Computed values

compound & symmetry & case & lab value & method & remark & volume [Å³/atom] \\
\hline
Sb2Se2Te & R-3m & at 0.5 GPa & Sb2Se2Te (R3m) at ambient pressure: volume = 28.79 Å³/atom (diffraction) & PBEsol+D3(BJ) & - & 26.9 \\
Y$_{6}$Sc$_{2}$O & Fm$\bar{3}$m & - & - & MACE-MPA-0 (machine-learned potential) & - & 26.8 \\
tetragonal SrTiO3 & I4/mcm & - & volume = 11.84 Å³/atom (diffraction) & HSE06 & - & 11.8 \\
ZrO$_{2}$ & Pbca & - & ZrO2 (P21/c): volume = 11.74 Å³/atom (diffraction) & rigid-ion Morse (force field) & - & 13.3 \\
Zr$_{2}$SiGeO$_{8}$ & I$\bar{4}$m2 & - & - & TPSS & - & 11.6 \\
CaHfPb2O6 & F-43m & - & - & HSE06 & - & 14.2 \\
Ni2AuZn & I4/mmm & - & - & PBEsol & - & 12.7 \\
W$_{4}$Ir$_{2}$PtAg & Pmm2 & under biaxial strain of -1% in the (001) plane & - & PET-MAD-S 1.6 (machine-learned potential) & - & 15.1 \\
SnPtS$_{4}$ & P3m1 & under biaxial strain of -3% in the (0001) plane & - & rev-vdW-DF2 & - & 20.5 \\
urea (CH$_{4}$N$_{2}$O) & P$\bar{4}$2$_{1}$m & at 3 GPa & CH4N2O (P-421m) at ambient pressure: volume = 9.11 Å³/atom (293 K, diffraction) & HSE06+D3 & - & 7.9 \\
SnHg$_{2}$Zn$_{3}$S$_{6}$ & C2 & - & - & PBEsol & - & 18.5 \\
TiTa$_{2}$Mo & F$\bar{4}$3m & - & - & rMS-RPBEl & - & 16.9 \\
NbCu$_{2}$CoAl$_{2}$ & Pmma & +1% uniaxial strain parallel to [010] & - & LDA & - & 12.6 \\
PbGe$_{14}$Si & P3m1 & at 3 GPa & - & PBEsol & - & 22.7 \\
FeRh4AuGa2 & P4/mmm & +1.5% biaxial strain in the (001) plane & - & PBEsol & - & 13.9 \\
W2Mo2S5Te3 & P3m1 & -1.6% uniaxial strain along [11-20] & - & PET-OMat-S+D3(BJ) (machine-learned potential) & - & 19.5 \\
La$_{2}$PbSnO$_{6}$ & R3 & - & - & PBEsol & - & 16.0 \\
Cu$_{3}$Se$_{2}$ & R32 & under biaxial strain of +2.4% in the (0001) plane & unstrained Cu3Se2 (P-421m): volume = 17.54 Å³/atom (diffraction) & r2SCAN & - & 17.1 \\
Y$_{4}$CoCuS$_{2}$ & Amm2 & under biaxial strain of +3% in the (001) plane & - & PBEsol & - & 21.1 \\
LiSe$_{2}$ & Pa$\bar{3}$ & - & - & LDA & - & 19.6 \\
NiCl$_{2}$ & P2$_{1}$/c & - & NiCl2 (R-3m): volume = 20.31 Å³/atom (diffraction) & r²SCAN+rVV10 & - & 20.0 \\
stishovite (SiO2) & P42/mnm & - & volume = 7.77 Å³/atom (diffraction) & LDA & - & 7.7 \\
PtAu$_{2}$AgIn$_{2}$ & R3m & at 1.5 GPa & - & PBEsol & - & 20.5 \\
C$_{20}$F$_{14}$N$_{4}$ & P$\bar{1}$ & at 3 GPa & - & r²SCAN+D3(BJ) & - & 10.6 \\
Ca2MnO3Br & P4/nmm & - & - & rVV10 & not the ground state & 15.7 \\
Sn4PbSe5 & I4/m & - & - & r2SCAN & - & 27.8 \\
TiWMoCo & Imm2 & +0.5% uniaxial strain parallel to [010] & - & EAM (force field) & - & 15.4 \\
MgBe$_{3}$S$_{3}$Se & Pmm2 & - & - & mBEEF & - & 16.9 \\
C11H12FIN4O3 & P1 & at 0.5 GPa & C11H12FIN4O3 (P1) at ambient pressure: volume = 10.30 Å³/atom (293 K, diffraction) & r²SCAN+D3(BJ) & - & 9.5 \\
WCr$_{2}$PtC & P4/mmm & - & - & MACE-MPA-0 (machine-learned potential) & - & 12.6 \\
Na2YSbTe4 & P2/m & - & - & HSE06 & - & 31.6 \\
Ca4Al2Ge2AsP & Pm & - & - & r2SCAN & - & 24.2 \\